FeC6H2O4N2·2H2O (P-1): calculated and measured properties

### Volume
| source | value | notes |
|---|---|---|
| expt. | 9.85 Å³/atom | 293 K, diffraction |
| r2SCAN+rVV10 | 9.1 Å³/atom | calculated |